A 2D form of rhombohedral GeSe (R$\bar{3}$m, no. 166) (2L) was studied in hybrid DFT (HSE06) (remark: doubtful), where its mean electron mass equals 0.14 m_e. BaGe2Sb2 (C2/m) was studied in DFT (r2SCAN), where its volume equals 30 Å³/atom. A neutral selenium vacancy (site 4 of 4) in orthorhombic Mo$_{2}$WNbSe$_{8}$ (Imm2, no. 44) (24-atom simulation cell) was studied in r²SCAN+rVV10 (remark: doubtful: the average over energy may be far from the value at the Fermi level itself, and can even change the other way), where its density of states within about 0.4 eV of the Fermi level equals 0.168 states/eV per atom. tetragonal InAu$_{8}$ (I4/mmm, no. 139) was studied in SOGGA, where its density of states within about 0.4 eV of the Fermi level equals 0.316 states/eV per atom. Within DFT-PBEsol, a neutral native mercury interstitial in triclinic ordered Cd$_{0.2}$Hg$_{0.2}$Zn$_{0.6}$Te (P1, no. 1) (30-atom supercell, elemental reference states) is found to have a defect formation energy of 1.6 eV. In the lab, Si0.5Ge0.5 (alloy, amorphous) shows an optical gap of 1.43 eV (film, hydrogenated a-Si,Ge:H, about 50 at.% Ge, magnetron sputtered, Tauc plot). Within HSEsol+SOC, the (001) surface of SiGe (Pmma) (16.6 Å film, hydrogen-capped) is found to have a calculated band gap of 1.3 eV. A (0001)-oriented slab of Fe$_{2}$Ru$_{2}$V$_{3}$ (~12 Å thick, indexed on the ordered crystal's axes, outermost Fe replaced by Ni) was studied in DFT (r2SCAN), where its calculated band gap equals 0.0 eV. As measured, Ag3AsO4 (P-43n) has a volume of 14.31 Å³/atom (diffraction). Ag3AsO4 (P-43n) was studied in MACE-MPA-0 (machine-learned potential), where its volume equals 15 Å³/atom. A substitutional cobalt impurity at the aluminum site in orthorhombic AlAgO$_{2}$ (1 out of 8) was studied in DFT (r2SCAN), where its net spin moment of the cell equals 4 μB and its largest spin moment on one atom equals 2.880 μB. Bi substituting for Te in MgCd3Se2Te2 (Cmm2) (1 in 8) was studied in hybrid DFT (HSE06), where its calculated gap between filled and empty levels equals 0.652 eV, its net spin moment of the cell equals 1 μB and its largest spin moment on one atom equals 0.290 μB. Within r²SCAN+rVV10, monoclinic BiSnSbTe$_{4}$ (P2/m, no. 10) is found to have a mean electron mass of 0.14 m_e. When bulk RhTaP (C37 (Co2Si type), Pnma) is measured, the band gap is 0 eV (a metal, no gap). the orthorhombic RhTaP (010) surface (Pnma, no. 62) (7.5 Å thick film) was studied in hybrid DFT (HSE06), where its calculated band gap equals 0.0 eV. Within DFT-PBEsol, orthorhombic AuCu$_{5}$Pt$_{4}$Ba$_{2}$ (Cmmm, no. 65) is found to have a bulk modulus of 120 GPa. The (100) surface of Ta5Pt (C2/m) (9.6 Å film) was studied in SG4 (remark: doubtful: the cells may differ in a second way, such as a distortion that only some of them made, so their differences needn't come from the stated change), where its work function equals 4.0 eV. Within DFT-PBEsol, the (001) surface of WRh2 (I41/amd) (17.2 Å film) is found to have a work function of 5.0 eV. Within DFT-PBEsol, Ta6RhPt5 (Immm) is found to have an elastic Debye temperature of 344.1 K. A (0001) film of Au3Sb2 (about 8 Å thick, with Cu for the outermost Au) was studied in DFT-PBEsol (remark: doubtful), where its density of states within about 0.2 eV of the Fermi level equals 0.447 states/eV per atom. Within DFT-PBEsol, SnAsTe3 (P21/m) is found to have a lattice constant a of 7.343 Å, a lattice constant b of 4.039 Å, a lattice constant c of 10.52 Å, a density of 6.321 g/cm³, a mean distance to the nearest neighbour of 2.858 Å and a β of the conventional cell of 103.9 °. A substitutional tin impurity at the iron site in CsCl-type FeSi (doped with 25% tin) was studied in MS-B86bl, where its density of states within about 0.4 eV of the Fermi level equals 0.566 states/eV per atom. Within HSE03, monoclinic Cu$_{5}$Au$_{2}$Pd$_{4}$ (C2/m, no. 12) is found to have a density of states within about 0.4 eV of the Fermi level of 0.258 states/eV per atom. In experiments on bulk SrTiN2 (P4/nmm), the band gap is 1.63 eV (polycrystal, optical absorption edge). Within HSE12+SOC, the (100) surface of SrTiN2 (P4/nmm) (17.3 Å film) is found to have a calculated band gap of 2.6 eV. Within DFT (r2SCAN), tetragonal Ir$_{9}$Ta$_{2}$Zr (P4/mmm, no. 123) is found to have a density of states within about 0.4 eV of the Fermi level of 0.438 states/eV per atom. the monoclinic Sc$_{6}$Sb$_{5}$Se (010) surface (C2/m, no. 12) (12.2 Å thick film) was studied in r²SCAN+D3(BJ)-ATM, where its surface energy equals 1.3 J/m2. Within vdW-DF3-opt2, cubic InTe (Fm$\bar{3}$m, no. 225) is found to have a density of states within about 0.4 eV of the Fermi level of 0.452 states/eV per atom.